{"compound": "Al₂TeO₆", "space_group": "P-31m, no. 162", "system": "-3% biaxial strain in the (11-20) plane", "method": "DFT (PBEsol)", "theoretical minimum direct energy gap [eV]": 2.011}
{"compound": "KHgTlCl₆", "space_group": "P312, no. 149", "method": "HSE06 hybrid DFT", "theoretical minimum direct energy gap [eV]": 3.398, "polycrystalline shear modulus in the Voigt-Reuss-Hill approximation [GPa]": 3.31, "Young's modulus E in the Hill approximation [GPa]": 9.26, "elastic constant C11 [GPa]": 30.50, "elastic constant C12 [GPa]": 22.05, "elastic constant C13 [GPa]": 9.79}
{"compound": "BeHg₃S₄", "space_group": "R3m, no. 160", "method": "evGW0@r2SCAN", "theoretical minimum direct energy gap [eV]": 0.884}
{"compound": "Li₃VO₄", "space_group": "I-43m, no. 217", "method": "evGW0@r2SCAN", "theoretical minimum direct energy gap [eV]": 5.279, "observed": "Li3VO4 (Pmn21): optical gap = 3.87 eV (single crystal, UV-visible transmission edge)"}
{"compound": "Cs₂GeF₂Br₂Cl₂", "space_group": "Fmmm, no. 69", "method": "r2SCAN meta-GGA", "theoretical minimum direct energy gap [eV]": 2.911}
{"compound": "SrPbH2O2ClBr", "space_group": "P3m1", "system": "+1.6% uniaxial strain along [11-20], other dimensions held", "method": "B1WC", "theoretical minimum direct energy gap [eV]": 4.723}
{"compound": "Al2GeS", "space_group": "I-42d", "system": "at 6 GPa", "method": "B1WC", "theoretical minimum direct energy gap [eV]": 2.184, "50th-percentile optical transition energy [eV]": 4.911}
{"compound": "In₂Al₂Ga₂Te₅Se", "space_group": "Cm, no. 8", "system": "+4.5% uniaxial strain along [010], other dimensions held", "method": "rev-vdW-DF2", "theoretical minimum direct energy gap [eV]": 0.467}
{"compound": "Sn₂Ge₂SeTe₃", "space_group": "Pm, no. 6", "system": "+0.8% uniaxial strain along [010]", "method": "r2SCAN+rVV10", "theoretical minimum direct energy gap [eV]": 0.635}
{"compound": "C₉H₆FNO₃Se", "space_group": "P-1, no. 2", "system": "on the lattice of C9H6FNO3S", "method": "HSE06+D3", "remark": "doubtful: two programs disagree under rVV10", "theoretical minimum direct energy gap [eV]": 4.016, "directional harmonic mean hole mass ⟨1/m_h*⟩⁻¹ [m0]": 3.503}
{"compound": "Be₂SbN₃", "space_group": "Cmc2₁, no. 36", "method": "HSE06 hybrid DFT", "theoretical minimum direct energy gap [eV]": 3.234}
{"compound": "clinopyroxene CaFeSi₂O₆", "system": "spins alternating (001) planes", "method": "HSE06 hybrid DFT", "theoretical minimum direct energy gap [eV]": 3.811, "largest atomic spin magnetic moment [μB]": 3.693}
{"compound": "SrPb₂N₂", "space_group": "P-3m1, no. 164", "system": "on the lattice of SrCa2N2", "method": "r2SCAN meta-GGA", "theoretical minimum direct energy gap [eV]": 0.439}
{"compound": "CBrN", "space_group": "R3m, no. 160", "system": "on the lattice of CIN", "method": "HISS+SOC", "theoretical minimum direct energy gap [eV]": 7.496}
{"compound": "AgCu₂AsSe₄", "space_group": "I-42m, no. 121", "system": "on the lattice of AgCu2SbSe4", "method": "HSE06 hybrid DFT", "remark": "doubtful", "theoretical minimum direct energy gap [eV]": 0.510}
{"compound": "MgSiO₃ post-perovskite", "space_group": "Cmcm, no. 63", "system": "at 4.5 GPa", "method": "HSE06 hybrid DFT", "theoretical minimum direct energy gap [eV]": 7.362, "50th-percentile optical transition energy [eV]": 15.99, "observed": "MgSiO3 (enstatite, Pbca) at ambient pressure: band gap = 8.8 eV (300 K, normal-incidence specular reflectance)"}
{"compound": "C₂ZnN₂", "space_group": "I-42d, no. 122", "system": "at 12 GPa", "method": "HSE06+D3", "theoretical minimum direct energy gap [eV]": 6.233}
{"compound": "C₁₂H₈AgN₅O₃", "space_group": "C2, no. 5", "system": "at 1 GPa", "method": "r2SCAN+D3(BJ)", "theoretical minimum direct energy gap [eV]": 1.819}
{"compound": "PtTl2F6", "space_group": "P-3m1", "system": "+1.5% uniaxial strain along [1-100]", "method": "r2SCAN meta-GGA", "theoretical minimum direct energy gap [eV]": 2.672}
{"compound": "Zn₂BiSbO₆", "space_group": "R-3, no. 148", "method": "evGW@r2SCAN", "theoretical minimum direct energy gap [eV]": 4.365, "50th-percentile optical transition energy [eV]": 9.217}
{"compound": "CuAg3Mo2Te8", "space_group": "F222", "system": "-1% biaxial strain in the (010) plane", "method": "HSE06 hybrid DFT", "theoretical minimum direct energy gap [eV]": 0.496}
{"compound": "Ga2Al2NAs3", "space_group": "P3m1", "method": "TASK", "theoretical minimum direct energy gap [eV]": 0.415}
{"compound": "CuCd₂InSe₄", "space_group": "I-42m, no. 121", "method": "HSE06 hybrid DFT", "theoretical minimum direct energy gap [eV]": 1.069, "observed": "CuCd2InSe4 (alloy, F-43m): band gap = 1.05 eV"}
{"compound": "C₂N₄O₄Te₃", "space_group": "C2/c, no. 15", "system": "+2.4% uniaxial strain along [010], other dimensions held", "method": "HSE06+D3", "theoretical minimum direct energy gap [eV]": 1.414, "energy difference ΔE with respect to the unstrained lattice [meV atom⁻¹]": 0.762, "tension-positive uniaxial stress [GPa]": 0.711}
{"compound": "rhombohedral BaTiO₃", "method": "DD-RSH-CAM", "theoretical minimum direct energy gap [eV]": 5.456, "observed": "BaTiO3 (tetragonal, P4mm): smallest direct gap = 3.05 eV (single crystal, 298 K, from k^2 extrapolation, optical absorption edge)"}
{"compound": "C₄H₅F₃O₃", "space_group": "P-1, no. 2", "system": "at 1.5 GPa", "method": "r2SCAN+D3(BJ)", "theoretical minimum direct energy gap [eV]": 5.486}
{"compound": "Ga₂STe₂", "space_group": "C2/m, no. 12", "system": "+3.6% shear strain between [001] and [010]", "method": "LDA (VWN)", "theoretical minimum direct energy gap [eV]": 0.791}
{"compound": "Ag2Li2TiS4", "space_group": "I-42m", "method": "DFT (PBEsol)", "theoretical minimum direct energy gap [eV]": 1.970}
{"compound": "fergusonite YTaO₄", "space_group": "C2/c, no. 15", "method": "HSE06@PBE", "theoretical minimum direct energy gap [eV]": 6.157, "observed": "optical gap = 5.0 eV (single crystal, absorption edge from Tauc plots of polarized transmittance)"}
{"compound": "C₁₀H₈BrNO₂S", "space_group": "P-1, no. 2", "method": "HISS", "theoretical minimum direct energy gap [eV]": 5.101}
{"compound": "Sn₃Ge₂SiN₈", "space_group": "R3m, no. 160", "system": "-0.5% uniaxial strain along [1-100]", "method": "HSE06 hybrid DFT", "theoretical minimum direct energy gap [eV]": 2.099, "directional harmonic mean hole mass ⟨1/m_h*⟩⁻¹ [m0]": 0.643, "energy difference ΔE with respect to the unstrained lattice [meV atom⁻¹]": 0.370, "tension-positive uniaxial stress [GPa]": -1.969}
{"compound": "MgCdS₂", "space_group": "Amm2, no. 38", "method": "DFT-LDA", "theoretical minimum direct energy gap [eV]": 1.521}